Calculated properties

According to r2SCAN, monoclinic LiAg₃Ru₂O₆(010) surface (space group C2/m, no. 12) (4.4 Å film) has a surface energy σ of 1.48 J m⁻². According to vdW-DF-C09, TaWAs2 (space group Amm2) has a computed VBM–CBM gap of 0.00 eV. At the r2SCAN level, Rh2O3(II)-type Ga₂O₃(010) surface (10.0 Å film) shows an ionization energy of 6.93 eV. At the PBEsol+DMFT level, tetragonal Pd₄Ag₅ (space group I4/mmm, no. 139) shows a largest long-lived d-shell local moment in the paramagnetic state of 0.000 Bohr magnetons, a largest instantaneous d-shell magnetic moment of 0.569 Bohr magnetons and a quasi-particle mass in units of the bare band mass of 1.024. At the r2SCAN+SOC level, a neutral Ga vacancy (4-fold site) in Ca3Ga4Al2 (space group C2/m) (27-atom cell) shows a DOS near E_F (about ±0.4 eV) of 0.349 states/eV per atom. At the r2SCAN+rVV10 level, trigonal BaBi₂O₆ (space group P3̄1m, no. 162) (remark: doubtful) shows a harmonic mean of the directional hole effective masses of 3.390 m₀. At the HISS level, orthorhombic Hf₂Zn₃(001) surface (space group Cmcm, no. 63) (4.2 Å film) (remark: doubtful: it includes the strain energy of another functional's geometry) shows a surface energy σ of 1.68 J m⁻². At the r2SCAN level, tetragonal RaCdSbF (space group P4/nmm, no. 129) shows a lattice parameter a of 4.689 Å and a c-axis lattice parameter of 10.02 Å. According to LDA, tetragonal Ti₄MoIr₃(100) surface (space group I4/mmm, no. 139) (10.9 Å film) has a work function of 4.30 eV. At the HSE06 level, orthorhombic BaTeS₃ (space group Pnma, no. 62) shows a computed largest E_g near the Fermi energy of 2.772 eV and a computed energy separation between the highest filled and lowest empty states of 2.772 eV. According to HSE06, rhombohedral PtAgBi₆(112̄0) surface (space group R3̄, no. 148) (7.0 Å film) (remark: doubtful: it includes the strain energy of another functional's geometry) has a surface energy σ of 0.30 J m⁻². At the LDA level, the (110) surface of Mg4ZnIn5 (space group P4/mmm) (4.5 Å film) shows a work function of 4.18 eV. According to r2SCAN+rVV10, hexagonal YbZnSn (space group P6₃mc, no. 186) has a volume of 22.3 A^3/atom. As measured, it has a volume of 23.32 Å³/atom (diffraction). According to HSE12+SOC, cubic BaSiF₆(110) surface (space group Fm3̄m, no. 225) (6.0 Å film) has a computed VBM–CBM gap of 8.06 eV. At the SG4 level, rhombohedral KNa₂Au₃As₂ (space group R3̄m, no. 166) shows a single-crystal elastic constant C44 of 17.92 GPa, a ν_VRH of 0.297, a polycrystalline longitudinal elastic wave velocity v_l of 2.764 km s⁻¹, a S-wave velocity of the polycrystalline material of 1.484 km s⁻¹ and a Debye temperature from elastic constants of 172.5 K. At the r2SCAN level, monoclinic Sc₂Ni₂Si (space group C2/c, no. 15) shows a minimum interatomic distance of 2.341 Å. According to PBEsol, Sr2Zr3O8 (space group C2/m) has a Voigt–Reuss–Hill shear modulus of 48.30 GPa, a VRH Young's modulus of 127.0 GPa, a ν_VRH of 0.315, a polycrystalline longitudinal elastic wave velocity v_l of 6.057 km s⁻¹, a S-wave velocity of the polycrystalline material of 3.148 km s⁻¹ and a Debye temperature from elastic constants of 424.2 K. At the MACE-MPA-0 (machine-learned potential) level, Al substituting for Sn in SnB2O3F2 (space group P31m) (1 in 8) (remark: doubtful: it includes the strain energy of another functional's geometry) shows an energy of substitution of -0.69 eV. At the WC level, orthorhombic AuSnSb₂(100) surface (space group Cmmm, no. 65) (5.9 Å film) (remark: doubtful: it includes the strain energy of another functional's geometry) shows a surface energy σ of 0.35 J m⁻². According to HSE06, Zn_Co (site 1 of 6) in trigonal Co₆Ni₇Cu (space group P3m1, no. 156) (16.7% Zn) (remark: doubtful: the cell isn't fully relaxed) has a DOS near E_F (about ±0.4 eV) of 0.378 states/eV per atom, a spin polarization ratio near the Fermi energy of -40.27 %, a net magnetic moment of the simulation cell (spin only) of 15.7 Bohr magnetons and a highest spin magnetic moment among all atomic sites of 2.148 Bohr magnetons. At the r2SCAN level, Si_Sb in tetragonal ordered InP₀.₅As₀.₂₅Sb₀.₂₅ (space group P4̄m2, no. 115) (1 in 4) (remark: doubtful) shows a net magnetic moment of the simulation cell (spin only) of 0.333 Bohr magnetons and a highest spin magnetic moment among all atomic sites of 0.122 Bohr magnetons. According to r2SCAN+D3(BJ), a nanosheet of ordered In₀.₈₇₅Ga₀.₁₂₅Se (remark: doubtful) has an electron affinity χ of 4.29 eV. At the SCAN+rVV10 level, Ta_Hf (site 2 of 2) in orthorhombic TiHf₂NbO₈ (space group Pmm2, no. 25) (1 in 4) (remark: doubtful: it includes the strain energy of another functional's geometry) shows an energy of substitution of 2.92 eV. At the r2SCAN+rVV10 level, monoclinic VFeCo₄B₈ (space group C2/m, no. 12) shows a DOS near E_F (about ±0.4 eV) of 0.346 states/eV per atom, a spin polarization ratio near the Fermi energy of 6.91 % and a highest spin magnetic moment among all atomic sites of 2.380 Bohr magnetons.